Ti10NbV17S48 (C2/m) was studied in r²SCAN, where its density equals 3.53 g/cm³, its crystal binding energy relative to isolated atoms equals 4.92 eV/atom and its N(EF) equals 0.293 per eV per atom.

Within r²SCAN+rVV10, potassium sulfide (P-62m, No. 189) is found to have a shear modulus μ of 12 GPa and a Young's modulus (Y) of 31 GPa.

Within r²SCAN, VZrSrGeO(103) surface (P4/nmm, No. 129) (remark: perhaps lowered by a distortion) is found to have a γ_surf of 1.69 J/m^2.

Within r²SCAN, TaMo2C3 (P-62m) is found to have a V/N of 10.7 Å^3/atom.

Within HSE, CaTh4As6O24 (P1, No. 1) is found to have a calculated band-gap energy of 6.07 eV.

Within r²SCAN, W3TeS5 (P31m, No. 157) is found to have a density of 7.61 g/cm³, a ΔE vs. competing phases of 38 meV atom⁻¹ and a crystal binding energy relative to isolated atoms of 5.28 eV/atom.

BeZnS2(102) surface (I-42d, No. 122) was studied in r²SCAN+rVV10, where its γ_surf equals 0.76 J/m^2.

Within HSE, HfPb2O4 (P42/mbc, No. 135) is found to have a calculated band-gap energy of 3.25 eV.

Within r²SCAN, Ti2TaRe2Ag2 (I4/mmm) is found to have a net spin moment of 0.00 μ_B/atom.

Within HSE, Co3Mg16O19 (R-3, No. 148) is found to have a calculated band-gap energy of 4.45 eV.

In2MgLi4GeTe2S6 (P2, No. 3) was studied in r²SCAN+rVV10, where its shear modulus μ equals 17 GPa and its Young's modulus (Y) equals 46 GPa.

Ti2YCeLa2O10 (Pm, No. 6) was studied in HSE, where its calculated Eg (direct) equals 2.31 eV.

Al2PtOsLa2(001) surface (Pmc21, No. 26) was studied in r²SCAN, where its γ_surf equals 1.20 J/m^2.

Within the study of a defect (r²SCAN, against HSE06's band edges), interstitial Cu in chalcopyrite BeSiN2 (I-42d) is found to have a ΔHf of the defect at EF = E_VBM + Eg/2 in its most favorable growth limit of 4.64 eV and a copper interstitial defect formation energy relative to the pure element, with the Fermi level at midgap of 4.64 eV.

cotunnite HfO2 (Pnma) was studied in r²SCAN, where its shear modulus μ equals 104 GPa and its Young's modulus (Y) equals 275 GPa. Measurements on HfO2 (P21/c) find a shear modulus of 109.2 GPa (powder, sonic resonance at room temperature). Measurements on HfO2 (monoclinic, P21/c) find a Young's modulus of 240 GPa (298 K).

Cu3Ba4O7 (I-43m, No. 217) was studied in r²SCAN+U, where its formation energy per atom equals -1.97 eV/atom.